Computed values

- Al3B2Sb5 (I-4m2), (001) biaxial strain, ε_∥ = -4.5%, ε_⊥ = 0: hybrid DFT (HSE06) theoretical direct band gap 0.700 eV, mean in-plane stress σ_∥ (positive = tensile) -8.825 GPa
- Sn4SO7 (R3): hybrid DFT (HSE06) theoretical direct band gap 1.705 eV
- PdS2O5 (C2/c): GW (G₀W₀@PBEsol) theoretical direct band gap 2.428 eV
- FePSe (P21/c), uniaxially strained by -1.5% along [001]: hybrid DFT (HSE06) theoretical direct band gap 1.437 eV, direction-averaged hole mass m_h (harmonic mean) 1.330 m_0, strain energy per atom 3.814 meV atom⁻¹, longitudinal stress in uniaxial tension (+) or compression (−) -5.720 GPa
- C10H10Fe (P21/c), at 1 GPa: DFT (LDA) theoretical direct band gap 2.546 eV
- Cs2SnGeI6 (R3m), uniaxially strained by +2% along [11-20]: HSE06@PBE theoretical direct band gap 0.565 eV; vs experimental value: Cs2SnGeI6 (alloy, R3m): band gap = 1.5 eV (film, optical absorption)
- gallium dibromide (Cm), at the lattice parameters of GaI2: hybrid DFT (HSE06) theoretical direct band gap 4.500 eV, direction-averaged hole mass m_h (harmonic mean) 1.748 m_0
- YTaN2O (Fmmm): DD-RSH-CAM theoretical direct band gap 1.841 eV; vs experimental value: YTaN2O (alloy, Pnma): band gap = 2.1 eV (diffuse reflectance)